{"formula": "Pd2Pt2GeSi", "sg": "P-6m2", "xc": "PBEsol", "density of states N(E) averaged over approximately EF ± 0.2 eV [states/eV per atom]": 0.573}
{"formula": "ordered Cd0.5Zn0.5O", "sg": "R3m", "xc": "vdW-DF-cx+U", "remark": "doubtful: the gap is so narrow that the bands may be inverted", "average electron effective mass [m_0]": 0.07}
{"formula": "WMoSe2Te2", "sg": "Imm2", "case": "+2% uniaxial strain along [001]", "xc": "PBE", "average electron effective mass [m_0]": 0.55}
{"formula": "intermetallic SrFeCdBi", "sg": "I4/mmm", "xc": "MACE-MPA-0 (machine-learned potential)", "remark": "without LO-TO splitting", "ω_max(Γ) [cm-1]": 180}
{"formula": "ordered Cd0.8Zn0.2Te", "sg": "Imm2", "case": "-3% biaxial strain in the (001) plane", "xc": "optB88-vdW", "calculated band-gap energy [eV]": 0.6, "experiment": "Cd0.8Zn0.2Te (alloy, F-43m): optical gap 1.57 eV (300 K, transmission cut-on energy, optical transmission)"}
{"formula": "MgPbSSe", "sg": "P3m1", "xc": "MACE-MPA-0 (machine-learned potential)", "V/N [A^3/atom]": 32}
{"formula": "WN (tungsten nitride)", "sg": "P6_3mc", "xc": "PBE", "V/N [A^3/atom]": 12, "experiment": "WN (P-6m2): volume 10.23 Å³/atom (diffraction)"}
{"formula": "Li2MnF6 (lithium manganese fluoride)", "sg": "P4_2/mnm", "xc": "PBE", "elastic stiffness coefficient c44 [GPa]": 26.07, "largest single-site spin moment (m_max) [μ_B]": 2.387, "νH": 0.262, "polycrystalline P-wave velocity [km/s]": 5.210, "speed of sound (shear waves, polycrystal) [km/s]": 2.958, "θD^el [K]": 443.6}